Computed values

At the HSE06 level, the (110) surface of Mg2MnGaN4 (space group Pmn21) (8.5 Å film) shows a γ_surf of 1.29 J/m2.
At the PBEsol level, a neutral H interstitial defect in Mg2FeGa3 (space group P63/mmc, no. 194) (36-atom host supercell) shows a density of electronic states g(E) within roughly 0.4 eV on either side of the Fermi level of 0.523 states/eV per atom, a spin polarization around the Fermi energy of -17.57 %, a net spin magnetization integrated over the cell of 5.721 Bohr magnetons and a largest atomic spin magnetic moment of 1.242 Bohr magnetons.
According to rev-vdW-DF2, a neutral Pt-on-Nb antisite (next to 10 Nb and 4 Pt) in Nb4Pt (space group Fmmm, no. 69) (35-site supercell, μ_Nb at the Nb-rich limit) (remark: doubtful: it includes the strain energy of another functional's geometry) has a formation energy of 0.49 eV.
At the SCAN level, a neutral Ir vacancy in IrBiTe (space group P213) (48-atom cell) shows a computed maximum bandgap in the neighbourhood of the Fermi energy of 0.220 eV and a computed occupied-unoccupied gap of 0.000 eV.
At the r2SCAN+D4 level, CsBiSTe (space group R3m) shows a ΔEf of -0.83 eV/atom.
According to PET-MAD-S 1.6 (machine-learned potential), Ba2Au (space group I4/mcm, no. 140) (remark: without LO-TO splitting) has a highest optical phonon frequency at Γ of 93 1/cm.
At the PBEsol level, SnHfS3 (space group Pnma, no. 62) shows an atomic volume of 22.9 Å³ per atom. In the lab, it shows a volume of 23.42 Å³/atom (diffraction).
At the PBEsol level, HfTaN (space group P4/nmm) shows a lowest ω_opt(Γ) (< 0 if imaginary) of 105.3 1/cm.
According to HSE06, S substituting for O in GeCu2O4 (space group C2/c, no. 15) (sublattice concentration 1/16) (remark: doubtful: it includes the strain energy of another functional's geometry) has a substitution energy E_sub of 2.79 eV.
According to r2SCAN, As substituting for Ge (site 1 of 3) in Ca2Pt3AuGe4 (space group C222, no. 21) (sublattice concentration 1/12) has a substitution energy E_sub of 0.12 eV.
According to HISS+SOC, the (10-10) FrKI2 surface (space group R-3m, no. 166) (9.0 Å thick film) has an E_vac − E_VBM of 5.77 eV.
According to PET-OMat-S (machine-learned potential), Au3Ag4 (space group C2/m, no. 12) has a bulk modulus K of 102 GPa.
At the vdW-DF3-opt1 level, a neutral Sn vacancy in ZrRu2Sn (space group P4/mmm) (32-atom cell) shows a computed occupied-unoccupied gap of 0.000 eV.
According to r2SCAN, La2CoMnO6 (lanthanum cobalt manganese oxide) (space group P21/c, no. 14) has a largest atomic spin magnetic moment of 2.793 Bohr magnetons.
At the HSE06 level, a (110) film of Y3Zn2Ga (about 8 Å thick, with Sn for the outermost Ga) shows a computed E_gap of 0.00 eV.
According to PBEsol, the (001) HfIn2 surface (space group I41/amd, no. 141) (13.4 Å thick film) has a density of electronic states g(E) within roughly 0.2 eV on either side of the Fermi level of 0.425 states/eV per atom.
According to HSE03, a neutral Mg monovacancy (site 2 of 2) in MgCrO4 (magnesium chromate(VI)) (space group C2/m, no. 12) (24-atom host supercell) has a computed occupied-unoccupied gap of 1.376 eV, a net spin magnetization integrated over the cell of 2 Bohr magnetons and a largest atomic spin magnetic moment of 0.709 Bohr magnetons.
According to HSE06, Al substituting for Ge (site 1 of 2) in Ni2Ge (space group P-62m) (1 in 9) (remark: doubtful: it relaxed to a cell whose proportions differ from the given one's by over 8%) has a substitution energy E_sub of -0.01 eV.
According to AM05, ordered In0.875Ga0.125P0.875Sb0.125 (space group Cm, no. 8) (remark: doubtful: the k-points may have missed a band edge, or a crossing of bands) has a computed occupied-unoccupied gap of 0.024 eV.
According to HSE06, Bi substituting for Mo (site 1 of 3) in Ti5Mo3N4 (space group Pmm2, no. 25) (sublattice concentration 1/6) has a substitution energy E_sub of 4.02 eV.
At the r2SCAN level, Y2FeAl5Ga (space group I4mm, no. 107) (remark: doubtful) shows a net magnetization of 0.22 μ_B/atom.
At the HISS level, the (101) surface of BaFe2Si2 (space group I4/mmm) (11.4 Å film) shows a net magnetization of 0.93 μ_B/atom.
According to r2SCAN, Hf substituting for Ti in TiTa2Nb3C3 (space group R3, no. 146) (sublattice concentration 1/4) has a density of electronic states g(E) within roughly 0.4 eV on either side of the Fermi level of 0.504 states/eV per atom.
At the PBEsol level, a (001) slab of clinocervantite (antimony(III,V) oxide) (3.9 Å thick film) shows a γ_surf of 0.97 J/m2.